Simulation summary

compound, symmetry, system, method, remark, result, observed
monoclinic Ba2TiO4, -, -, HSE06, -, calculated band gap 5.74 eV, -
Pt5Se4, I4/m, -, r2SCAN, -, crystal density 11.51 g/cm3; formation energy with respect to competing phases 227 meV/atom; crystal binding energy relative to isolated atoms 4.43 eV atom⁻¹; Fermi-level density of states 0.56 per eV per atom, "Pt5Se4 (luberoite, P21/c): density 12.79 g/cm³ (measured specific gravity, synthetic)"
triclinic CdRuO4, P-1, -, r2SCAN, -, enthalpy of formation -1.04 eV atom⁻¹, -
B-type Sc2O3, C2/m, -, r2SCAN, without LO-TO splitting, highest Γ-point phonon frequency 686 cm⁻¹, "Sc2O3 (Ia-3): highest zone-centre phonon 669 cm⁻¹ (powder, Raman)"
InNbS2, P-6m2, -, "phonons alone in PBEsol, at 300 K", -, 300 K mean free path of conduction electrons 7.2 nm, -
cubic SnS2, Fd-3m, -, HSE06, -, hole Fermi surface complexity factor (HSE06) 23.5; HSE06 hole effective mass along the lightest direction 0.82 m₀; HSE06-calculated hole mass m_h along the highest-mass direction 0.82 m₀; minimum same-k energy spacing between the topmost valence band and the next near the valence band maximum in HSE06 0.08 eV; assured hole complexity factor calculated with the HSE06 hybrid functional 23.5; assured DOS mass m_d* for holes from HSE06 6.74 m₀, -
AlMo4S8, F-43m, -, r2SCAN, -, calculated smallest direct gap 0.43 eV, -
rhombohedral Y2Zr2N3, R-3m, (01-18)-oriented surface, PBEsol, -, surface energy per unit area 1.18 J/m², -
monoclinic Ag3Al5, Cm, -, r2SCAN, -, "λ × mean-squared phonon energy from r2SCAN (SOC correction included, if any) 180 meV²; logarithmic average phonon frequency ω_log in r2SCAN, including any spin-orbit correction 19.3 meV", -
Si2Se, Cmcm, -, r²SCAN+rVV10, -, "cutoff MFP giving half of the total lattice thermal conductivity at room temperature by the BTE with the r2SCAN meta-GGA 50.3 nm; Γ_4ph/Γ_total of heat-carrying phonons at room temperature (r2SCAN, BTE) 13.5 %", -
double perovskite Ba2YbNbO6, -, -, r2SCAN, -, calculated band gap 0.89 eV, -
rhombohedral CaBi2Te4, R-3m, -, "derived from AMSET without the carriers' screening of phonons (r²SCAN's bands fitted to HSE06's, with spin-orbit coupling), and from the phonons' Boltzmann equation (r²SCAN+rVV10)", -, "figure of merit zT at 600 K and optimal electron doping, with κ_l scaled from its 300 K value 0.215", -